Within PBE, ordered Cd0.5Zn0.5Te [P-4m2] is found to have a mean electron effective mass of 0.06 electron masses.

Within rev-vdW-DF2, TiSn2Se6 [R-3] is found to have a lattice constant a of 6.641 Å, a lattice constant c of 17.46 Å, a density of 5.672 g/cm³ and a mean distance to the nearest neighbour of 2.628 Å.

Within PBE+D4, BiIn2SbTe6 [R3m] is found to have a calculated band gap of 0.0 eV.

ordered Mg0.25Cd0.25Zn0.5S [P3m1] was studied in PBE0@PBE, where its calculated band gap equals 3.3 eV.

Measurements on unstrained PbF2 (Pnma) find a volume of 16.01 Å³/atom (diffraction). Within PBEsol, α-PbF2 [Pnma] (+0.5% biaxial strain in the (010) plane) is found to have a volume of 16 Å³ per atom.

Within MACE-MPA-0 (machine-learned potential), SnWO5 [Pmn2_1] is found to have a bulk modulus of 156 GPa.

Within HSE06@PBE, ordered Cd0.5Zn0.5S [P3m1] (-0.75% uniaxial strain along [1-100]) is found to have a calculated band gap of 2.3 eV.

Mn2CoNi [P2/m] (-2.4% biaxial strain in the (001) plane) was studied in PBEsol, where its density of states within about 0.2 eV of the Fermi level equals 1.513 states/eV per atom, its mean Fermi velocity equals 2.755 10⁵ m/s, its energy relative to the unstrained cell equals 26.31 meV/atom and its mean in-plane stress, positive in tension equals -18.27 GPa.

Within MACE-MPA-0 (machine-learned potential), VTaNbC3 [P3m1] is found to have a formation energy of -0.5 eV per atom.

Within PBEsol, InAlO3 [R3c] (+1.5% uniaxial strain along [1-100]) is found to have a volume of 10 Å³ per atom.

Experiment gives ZnSe (F-43m) a density of 5.26 g/cm³ (cubic) and a = 5.668 Å (sphalerite, 298 K). Within PBE+D3(BJ), zinc-blende ZnSe [F-43m] is found to have a density of 5.290 g/cm³, a mean distance to the nearest neighbour of 2.450 Å, a lattice constant a of 5.659 Å and a shortest distance from Zn to another atom of 2.450 Å.

Within r2SCAN, ZnGa2 [Fm-3m] is found to have a formation energy of 0.0 eV per atom.

Within rev-vdW-DF2, Pb2NiN2 [I4/mmm] (at 12 GPa) is found to have a volume of 15 Å³ per atom.

Within PBEsol, Ru6Ir [P-3m1] is found to have a volume of 13 Å³ per atom.

Mn3Co [P4/mmm] (+2% biaxial strain in the (001) plane) was studied in PBE (remark: doubtful), where its volume equals 12 Å³ per atom.

Within PBE, C15 MgZn2 (-3% biaxial strain in the (001) plane) is found to have a density of states within about 0.2 eV of the Fermi level of 0.246 states/eV per atom and a mean in-plane stress, positive in tension of -4.776 GPa.